Calculated properties

HSE12s gives LaNiO₆I(112̄0) (P312) (10.4 Å thin film) a magnetic moment of 0.1 μ_B/atom. DFT-PBEsol predicts that Fe₅CoNi₄(1 1 0) (P4/m) (7.9 Å thin film) has a magnetic moment of 1.8 μ_B/atom. DFT-PBEsol predicts that the (110) surface of VWFe2 (P4/mmm) (3.9 Å film) (remark: doubtful) has a magnetic moment of 0.2 μ_B/atom. DFT-PBEsol predicts that Hf₅MnSb₂ (I4/mcm) has a magnetic moment of 0.1 μ_B/atom. r2SCAN+D3(BJ)-ATM predicts that K₂RuCl₄Br₂(1 0 1) (I4/mmm) (11.4 Å thin film) has a magnetic moment of 0.2 μ_B/atom. DFT-HSE06 gives a (101̄0) thin film of Fe₃Al (t_film ≈ 9 Å, surface ∥ parent {10-10}_hex, Ru replacing the outermost Fe) a magnetic moment of 1.9 μ_B/atom. DFT-r2SCAN gives Li₂Cd₂Ti (P4/m) a magnetic moment of 0.4 μ_B/atom. BLYP gives Ru₂Co(112̄0) (P6̄m2) (5.3 Å thin film) a magnetic moment of 0.6 μ_B/atom. DFT-r2SCAN gives the (110) surface of Fe3CoPt4 (P4/mmm) (3.8 Å film) a magnetic moment of 1.8 μ_B/atom. DFT-PBEsol gives Pt4Co3NiGa4 (P-1) a magnetic moment of 0.3 μ_B/atom. Experiment gives Mn2CoGe (F-43m) a saturation moment per atom of 0.7475 μB (polycrystal, 5 K, SQUID). DFT-r2SCAN predicts that Mn₂CoGe (F4̄3m) has a magnetic moment of 2.2 μ_B/atom. PBEsol+SOC predicts that CeSb(1 1 0) (Fm3̄m) (13.3 Å thin film) has a magnetic moment of 0.4 μ_B/atom. r2SCAN+rVV10 predicts that Co₃Cu₄ (Imm2) has a magnetic moment of 0.8 μ_B/atom. MS1 predicts that the (100) surface of CrMnAl (I4mm) (7.1 Å film) (remark: doubtful) has a magnetic moment of 0.8 μ_B/atom. DFT-PBEsol gives a (100) thin film of Fe₃Ir₈ (approximately 8 Å thick, {510} in cubic notation, with rhodium replacing the outermost iridium) a magnetic moment of 0.7 μ_B/atom. DFT-HSE06 gives Rb₂TiF₅(0 1 0) (Immm) (15.8 Å thin film) a magnetic moment of 0.1 μ_B/atom. DFT-PBEsol predicts that Co3Ag2Al (C2/m) has a magnetic moment of 0.8 μ_B/atom. TASK gives NiCl₂ (P6₃mc) a magnetic moment of 0.7 μ_B/atom. DFT-HSE06 gives the (101) surface of FePt2 (I4/mmm) (13.2 Å film) a magnetic moment of 1.4 μ_B/atom. DFT-HSE06 gives CsCaMnCl₆(1 0 0) (C2) (13.8 Å thin film) a magnetic moment of 0.4 μ_B/atom. AM05 predicts that the (311) surface of L12 FePd3 (Pm-3m) (3.5 Å film) has a magnetic moment of 1.1 μ_B/atom. DFT-r2SCAN predicts that the (101) surface of Fe3B2 (P4/mbm) (6.3 Å film) has a magnetic moment of 1.5 μ_B/atom. r2SCAN+rVV10 predicts that VCr₂Mn(1 1 0) (F4̄3m) (10.0 Å thin film) (remark: doubtful: the run may have ended in a false, metastable or unconverged electronic or spin state) has a magnetic moment of 0.9 μ_B/atom. DFT-r2SCAN gives BaAg2VSeS3 (P1) a magnetic moment of 0.1 μ_B/atom. DFT-r2SCAN gives the (110) surface of TiMnIrSn (F-43m) (8.7 Å film) (remark: doubtful) a magnetic moment of 1.0 μ_B/atom. DFT-r2SCAN predicts that the (110) surface of RhNiCu4 (P4/mmm) (3.6 Å film) has a magnetic moment of 0.3 μ_B/atom. DFT-HSE06 predicts that Fe₂PdMnCo₅ (Cm) has a magnetic moment of 2.2 μ_B/atom. DFT-r2SCAN predicts that Fe3Co6Ni4Pd2 (Cm) has a magnetic moment of 1.5 μ_B/atom. DFT-r2SCAN gives Hf₂CrN₃(0 0 1) (Immm) (4.6 Å thin film) a magnetic moment of 0.6 μ_B/atom. DFT-PBEsol predicts that the (110) surface of Co7Ge3 (C2/m) (14.3 Å film) has a magnetic moment of 0.6 μ_B/atom. DFT-PBEsol gives ScFe₄As₂ (P4₂/mnm) a magnetic moment of 0.6 μ_B/atom. DFT-PBEsol predicts that Co₅BSi₂(1 0 1) (I4/mcm) (5.8 Å thin film) has a magnetic moment of 0.4 μ_B/atom.